First-principles data

HSE03 run on B5PAs2Sb2 (space group Imm2) finished: calculated smallest direct gap = 0.837 eV
HISS run on orthorhombic ScAgSnS4 (space group #74) finished: calculated smallest direct gap = 1.461 eV
r²SCAN run on cristobalite-type GeO2 (space group #92), under +2.4% shear between [100] and [001] finished: calculated smallest direct gap = 4.060 eV; vs measured: unstrained GeO2 (rutile, P42/mnm): band gap = 4.6 eV (single crystal, spectroscopic ellipsometry)
HSE06+D3(BJ) run on ZrS2O6 (space group P-3m1) finished: calculated smallest direct gap = 5.333 eV, median energy of the optical transitions = 9.936 eV
B3LYP run on hexagonal MgZn5Se6 (space group #189) finished: calculated smallest direct gap = 1.404 eV
M06-HF run on triclinic CuAg3Hg2Si2S8 (space group #1) finished: calculated smallest direct gap = 6.987 eV
r²SCAN+rVV10 run on trigonal HfRuBr6 (space group #162) finished: calculated smallest direct gap = 1.760 eV
HSE06@PBE run on monoclinic GeSi13 (space group #8), pressurized to 1 GPa finished: calculated smallest direct gap = 1.290 eV
GLLB-SC run on CdBr2, atomically thin sheet finished: calculated smallest direct gap = 5.519 eV
B3LYP run on monoclinic Ga4SbAs3 (space group #8), +1.5% [001] uniaxial strain finished: calculated smallest direct gap = 0.646 eV; vs measured: GaAs0.75Sb0.25 (alloy, F-43m): band gap = 1.08 eV (film, 300 K, photoemission)
HSE06 run on Si3GeC4 (space group Amm2), at 6 GPa finished: calculated smallest direct gap = 3.566 eV
r²SCAN0 run on LaLu2TaO7 (space group Cmcm), +0.75% biaxial strain in the (001) plane finished: calculated smallest direct gap = 6.396 eV, median energy of the optical transitions = 11.72 eV
N12 run on orthorhombic Ge3O4 (space group #55) finished: calculated smallest direct gap = 1.857 eV
AK13 run on rhombohedral Be2Zn3S5 (space group #160), +2.4% [0001] uniaxial strain finished: calculated smallest direct gap = 3.949 eV
B3LYP+SOC run on triclinic C2H18CdN2O12S2 (space group #2) finished: calculated smallest direct gap = 6.800 eV
r²SCAN run on orthorhombic MgYNO (space group #29), constrained to the MgLaNO lattice finished: calculated smallest direct gap = 2.702 eV
HSE06 run on monoclinic AlGaO3 (space group #15) finished: calculated smallest direct gap = 5.115 eV; vs measured: AlGaO3 (alloy, R-3c): band gap = 6.45 eV (film, XPS energy-loss onset)
MS-B86bl run on fluorite-type SnO2 finished: calculated smallest direct gap = 1.645 eV; vs measured: SnO2 (P42/mnm): band gap = 3.6 eV (300 K, optical)
DD-PBE0 run on triclinic Al5GaN5As (space group #1), -2.4% isotropic strain within the (001) plane finished: calculated smallest direct gap = 2.430 eV
SOGGA run on tetragonal CSe2 (space group #136), pressurized to 4 GPa finished: calculated smallest direct gap = 1.548 eV
HSE06 run on monoclinic Sn3PbO8 (space group #6), -1% isotropic strain within the (001) plane finished: calculated smallest direct gap = 2.073 eV, median energy of the optical transitions = 9.272 eV
r²SCAN run on β-Al2TiO5 (space group #63), +2.4% isotropic strain within the (001) plane finished: calculated smallest direct gap = 3.564 eV
HISS run on rhombohedral AlGa4NP4 (space group #160), (0001) plane strained biaxially by -4.5%, remaining dimensions unchanged finished: calculated smallest direct gap = 1.264 eV
HISS run on SnPbSeTe (space group R3m) finished: calculated smallest direct gap = 0.528 eV
GW (G0W0 from r²SCAN) run on cubic Pb7SnSe8 (space group #225) finished: calculated smallest direct gap = 0.173 eV
SG4 run on Li10Zn4O9 (space group P42/nmc), +0.5% biaxial strain in the (001) plane finished: calculated smallest direct gap = 2.354 eV
HSE06 run on CdAl2SnO6 (space group P-3m1), -2% biaxial strain in the (0001) plane finished: calculated smallest direct gap = 0.688 eV
HSE06 run on triclinic Sr2CaGa2P4 (space group #1), +1% [100] uniaxial strain finished: calculated smallest direct gap = 1.909 eV
HSE06+D3 run on monoclinic Bi2Sb4SeTe8 (space group #8), +3.6% isotropic strain within the (001) plane finished: calculated smallest direct gap = 0.416 eV, energy relative to the unstrained cell = 18.03 meV/atom, mean in-plane stress, positive in tension = 2.369 GPa
HSE06 run on cubic AlN (space group #225), +0.75% [001] uniaxial strain finished: calculated smallest direct gap = 7.256 eV, hole mass (harmonic mean over directions) = 0.623 m_e, energy relative to the unstrained cell = 0.520 meV/atom, uniaxial stress, positive in tension = 2.693 GPa; vs measured: AlN (F-43m): smallest direct gap = 5.93 eV (film, spectroscopic ellipsometry)
HSE06 run on FeSi-type RuSi (space group P213), +0.75% biaxial strain in the (111) plane finished: calculated smallest direct gap = 0.867 eV; vs measured: unstrained RuSi (P213): band gap = 0.31 eV (activated resistivity)
CAM-B3LYP run on monoclinic Ga2ScAl3N4P2 (space group #8), +2% isotropic strain within the (001) plane finished: calculated smallest direct gap = 3.815 eV